Computed values

* CdSiO3 in R-3, rhombohedral: DFT-r2SCAN cell volume per atom 10.3 Å³/atom; vs measured: CdSiO3 (P21/c): volume 12.62 Å³/atom (293 K, diffraction)
* PbSc2RuO6 in R3, +2% biaxial strain in the (0001) plane: DFT-PBEsol cell volume per atom 12.7 Å³/atom
* Zn6Se2TeS3 in P1, triclinic: Stillinger-Weber (force field) cell volume per atom 22.4 Å³/atom
* ZnPd3 in Pm-3m, cubic: PET-MAD-S 1.6 (machine-learned potential) cell volume per atom 14.4 Å³/atom